Simulation summary

Task: estimate the DFT (r2SCAN) result for rhombohedral Sr₈CaAg₆ (R3̄, rhombohedral).
Answer: calculated band gap 0.00 eV

Task: estimate the DFT (r2SCAN) result for tetragonal MgTi₄Co₅ (001) (P4/mmm, tetragonal).
Answer: surface energy 1.54 J/m2

Task: estimate the DFT (r2SCAN) result for monoclinic Mn₃Pt₇ (310) (C2/m, monoclinic).
Answer: work function 4.82 eV

Task: estimate the r²SCAN+rVV10 result for Na2Re3Se6 (C2/c).
Answer: energy of formation -0.70 eV/atom

Q: What does DFT (r2SCAN) give for tetragonal SrLa₂Fe₆Si₆ (I4/mmm, tetragonal)?
A: The energy of formation is -0.40 eV/atom.

Q: What does DFT (r2SCAN) give for orthorhombic HfV₃C (Pnma, orthorhombic)?
A: The bulk modulus is 202 GPa.

Q: What does DFT (r2SCAN) give for chalcopyrite BeSiN2 (I-42d)?
A: The net moment is 0.00 μB/atom.

Q: What does r²SCAN+U give for a neutral O vacancy defect in trigonal Li₂NiO₂ (P3̄m1, trigonal)?
A: The change of the net moment by a vacancy is 0.00 μB.

Q: What does r²SCAN+U ΔSCF, scaled to measurement give for monoclinic Gd₂Si₂O₇ (P2₁/c, monoclinic)?
A: The estimated energy of Ce³⁺'s lowest 4f-5d absorption is 3.46 eV.

Task: estimate the RPBE result for orthorhombic SmIrIn₂ (010) (Cmcm, orthorhombic).
Answer: adsorption energy of H by RPBE -0.17 eV, adsorption energy of OH by RPBE -1.19 eV and adsorption energy of H less that of OH by RPBE 1.02 eV

Q: What does DFT (r2SCAN) give for orthorhombic Fe₅Co₆Al (Immm, orthorhombic)?
A: The energy of formation is -0.28 eV/atom.

Q: What does DFT (r2SCAN) give for tetragonal La₇Ni₁₆ (I4̄2m, tetragonal)?
A: The net moment is 0.00 μB/atom.

Q: What does r²SCAN+rVV10 give for Mg2SnGeN4 (Pc)?
A: The density is 4.83 g/cm³, the energy above competing phases is 6 meV/atom and the cohesive energy is 4.45 eV/atom.

Q: What does DFT (r2SCAN) give for a neutral Mn vacancy defect in tetragonal MnCo₂Ga₄ (P4/mmm, tetragonal) (Mn-rich conditions)?
A: The defect formation energy is 0.48 eV.

Q: What does DFT (r2SCAN) give for monoclinic Mg₄SiS₆ (Cc, monoclinic)?
A: The energy of formation is -1.41 eV/atom.

Task: estimate the hybrid DFT (HSE06) result for cubic CoSb₃ (Im3̄, cubic).
Answer: calculated least direct gap 0.84 eV and calculated band gap with spin-orbit coupling 0.65 eV
Experiment gives it a band gap of 0.03 eV (skutterudite, ultraviolet photoemission spectroscopy) and a band gap of 0.04 eV (skutterudite, p-type, low-temperature quantum oscillations, Shubnikov-de Haas).

Q: What does DFT (r2SCAN) give for orthorhombic Ti₂AlSi₃ (113) (Amm2, orthorhombic) (slab: large)?
A: The adsorption energy of O by r2SCAN is -1.918 eV.

Task: estimate the DFT (r2SCAN) result for B2 YMg (100).
Answer: surface energy 1.03 J/m2

Task: estimate the DFT (r2SCAN) result for monoclinic Ga₁₆Te₈Se₃₁S (001) (Cm, monoclinic) (remark: may be polar).
Answer: surface energy 0.46 J/m2

Task: estimate the DFT (r2SCAN) result for rhombohedral MgScGaO₄ (101̄1) (R3m, rhombohedral).
Answer: surface energy 1.24 J/m2

Q: What does DFT (r2SCAN) give for a neutral Zn vacancy in Cd2ZnTe3 (Cc)?
A: The change of the net moment by a vacancy is 0.00 μB.

Q: What does DFT (r2SCAN) give for Zr3C2 (R-3m)?
A: The elongation of the equilibrium shape is 1, the flatness of the equilibrium shape is 1.47, the mean surface energy of the equilibrium shape is 1.707 J/m² and the formation energy of a 5 nm particle is -0.616 eV per atom.

Q: What does DFT (r2SCAN) give for orthorhombic Co₆Ga₅Ge (Cmmm, orthorhombic)?
A: The spin polarisation of the current, negative for the minority spin is 0.00 %, the lowest plasma frequency of any direction is 3.87 eV, the highest plasma frequency of any direction is 4.84 eV, the resistivity times mean free path is 16.5 10⁻¹⁶ Ω m², the resistivity times mean free path, along the best axis is 12.5 10⁻¹⁶ Ω m² and the resistivity times mean free path, along the worst axis is 19.7 10⁻¹⁶ Ω m².

Q: What does DFT (r2SCAN) give for orthorhombic Sr₄Zr₃O₁₀ (010) (Fmm2, orthorhombic)?
A: The ionization energy is 4.67 eV.

Q: What does DFT (r2SCAN) give for the (201) surface of Zr4BN2 (Cmmm)?
A: The surface energy is 1.69 J/m2.

Q: What does hybrid DFT (HSE06) give for Ge2TcSi21O48 (P1)?
A: The calculated band gap is 2.55 eV.

Task: estimate the G0W0 from r²SCAN (with r²SCAN's spin-orbit coupling added) result for trigonal BiAlTeO₆ (P312, trigonal).
Answer: calculated least direct gap by G0W0 with spin-orbit coupling 4.05 eV and calculated excess of the least direct gap over the band gap by G0W0 with spin-orbit coupling 0.05 eV

Task: estimate the DFT (r2SCAN) result for monoclinic La₂Pt₄In₃ (C2/m, monoclinic).
Answer: calculated band gap 0.00 eV

Q: What does DFT (r2SCAN) give for Ta3V7Si6 (P-62m)?
A: The net moment is 0.20 μB/atom.

Q: What does r²SCAN+rVV10 give for hexagonal Zr₂NiAs₂ (101̄2) (P6₃/mmc, hexagonal) (spin-unpolarized)?
A: The work function is 3.78 eV.

Task: estimate the r²SCAN+rVV10 result for Cs2HgF4 (I4/mmm).
Answer: bulk modulus 39 GPa

Task: estimate the the study of a defect in HSE06 (with r²SCAN's lattice and size correction) result for interstitial H in stannite Cu2HgSnSe4 (I-42m).
Answer: formation energy of interstitial H⁺ at the valence-band top, from H2 gas, by HSE06 1.05 eV